BiCu (P63/mmc)
functional: PBEsol
N(E) within ~0.2 eV of EF: 0.395 states/eV per atom
average Fermi velocity: 8.930 10⁵ m/s

monoclinic LiYO2 (P21/c), +2.4% biaxial strain in the (001) plane
functional: PBE
CBM effective mass: 0.47 m_0

O2Ti (Fm-3m), at the lattice parameters of ZrO2
functional: LDA (VWN)
calculated bandgap energy: 0.86 eV
experiment: O2Ti (TiO2(B)): band gap = 3.0 eV (n-type)

InAlSb2 (R-3m)
functional: PBE
formation energy: 0.02 eV per atom

GeSn (Pmma)
functional: PBE
min. optical phonon freq. at Γ (imag. as negative): 48.61 cm-1

β-GaS (P63/mmc), +1.6% biaxial strain in (0001), no Poisson relaxation
functional: PBE+D3(BJ)
avg. NN distance rNN: 2.358 Å
smallest first-neighbour distance of sulfur: 2.358 Å
d_max from S to its first coordination shell: 2.358 Å

CoI2 (P-3m1), under an applied pressure of 1 GPa
functional: rev-vdW-DF2
N(E) within ~0.2 eV of EF: 0.779 states/eV per atom
average Fermi velocity: 2.635 10⁵ m/s
electron spin polarization in an energy window around EF: 97.41 %
largest local magnetic moment (spin contribution): 0.907 μ_B

HfSi4Ta2Zr (Pmm2), +1% equibiaxial strain in (001)
functional: SCAN
N(E) within ~0.2 eV of EF: 0.397 states/eV per atom

Co2FeNi (P4/mmm), +1% axial strain in the [100] direction
functional: PET-OMat-S (machine-learned potential)
V/N: 11.0 Å³ per atom

SrBaHf2O6 (P4/mmm), +1.6% biaxial strain in the (110) plane, other dimensions held
functional: PBE0@PBE
calculated bandgap energy: 5.95 eV

Ge2Sb2Te5 (P-1), P-1-type order, 61% pairs of dissimilar atoms
functional: PBEsol
total energy with respect to the Cm-ordered phase: 0.180 meV per atom

Ga4N3Sb (P3m1), at 2 GPa
functional: rev-vdW-DF2
N(E) within ~0.2 eV of EF: 0.146 states/eV per atom

MnSe2Zn (P-3m1)
functional: r2SCAN
remark: doubtful: it includes the strain energy of another functional's geometry
formation energy: -0.70 eV per atom

InLiO6Sn2 (Pmm2)
functional: PBEsol
remark: doubtful
hole effective mass (harmonic mean over directions): 3.211 m_0

HfTi3O8 (Cmmm), +0.75% biaxial strain in the (010) plane
functional: PBEsol
hole effective mass (harmonic mean over directions): 2.414 m_0
E_strain: 2.121 meV per atom
half-trace of the in-plane stress tensor (compression negative): 4.512 GPa

AlIn2N2P (Pm)
functional: PET-OMat-S (machine-learned potential)
formation energy: -0.19 eV per atom

Cd6S2SeTe3 (Cm), +2% equibiaxial strain in (001)
functional: PET-MAD-S 1.6 (machine-learned potential)
V/N: 31.1 Å³ per atom

CHf4N4V (R3m)
functional: LDA
magnetic moment per atom: 0.00 μ_B/atom

Ge4O16Si2SnZr (Cm), -2.4% axial strain in the [001] direction
functional: PBEsol
calculated bandgap energy: 2.19 eV

Ba2YNbO6 (Fm-3m)
functional: PBE
V/N: 15.4 Å³ per atom
experiment: volume = 14.99 Å³/atom (diffraction)

CoCuP2Y (I-4m2), -4.5% axial strain in the [001] direction
functional: LDA
V/N: 13.4 Å³ per atom

In2Ga2SSe3 (P3m1)
functional: SCAN
CBM effective mass: 0.15 m_0

Al5BN6 (P3m1)
functional: rev-vdW-DF2
CBM effective mass: 0.37 m_0

B2 AgMg, -1.5% equibiaxial strain in (001)
functional: PBE
N(E) within ~0.2 eV of EF: 0.282 states/eV per atom
average Fermi velocity: 12.62 10⁵ m/s
E_strain: 2.540 meV per atom
half-trace of the in-plane stress tensor (compression negative): -1.289 GPa

AsBrHgMg (R3m)
functional: PET-OMat-S (machine-learned potential)
V/N: 31.8 Å³ per atom

Hg2SSe (R-3m)
functional: LDA
min. optical phonon freq. at Γ (imag. as negative): -66.58 cm-1

Cu (Fm-3m)
functional: GFN1-xTB (tight binding)
GH: 17.60 GPa
VRH-averaged elastic modulus E: 48.85 GPa
elastic tensor component C11: 86.32 GPa
elastic tensor component C12: 65.28 GPa
elastic tensor component C44: 24.85 GPa
isotropic Poisson ratio (VRH): 0.387
experiment: shear modulus = 46 GPa (fcc), Young's modulus = 125 GPa (fcc), C11 = 167 GPa (fcc, 300 K, electromagnetic acoustic resonance), C12 = 123 GPa (fcc, single crystal, 298 K), C44 = 75.6 GPa (single crystal, 300 K, ultrasonic pulse-echo), Poisson's ratio = 0.35 (298 K)

CsCl-type ErZn, +1% axial strain in the [110] direction
functional: PET-OMat-S (machine-learned potential)
E_strain: 0.579 meV per atom
uniaxial normal stress (compression negative): 0.853 GPa

CdI2-type PtSe2, -2% axial strain in the [0001] direction
functional: rev-vdW-DF2
calculated bandgap energy: 0.00 eV
experiment: PtSe2 (1T, P-3m1): band gap = 0.62 eV (film, bilayer, scanning tunneling spectroscopy)

As4GeHfSn2 (Cm)
functional: PBE
formation energy: -0.01 eV per atom

wurtzite GeSi, +2.4% axial strain in the [11-20] direction
functional: PBEsol
calculated bandgap energy: 0.00 eV
experiment: Si0.5Ge0.5 (alloy, amorphous): optical gap = 1.45 eV (film, hydrogenated a-Si,Ge:H, about 50 at.% Ge, glow discharge, Tauc plot)

stishovite (SiO2) (P42/mnm), +3% uniaxial strain along [100], other dimensions held
functional: PBEsol
calculated bandgap energy: 4.94 eV
experiment: unstrained SiO2 (P42/mnm): optical gap = 8.75 eV (single crystal, 290 K, optical absorption threshold)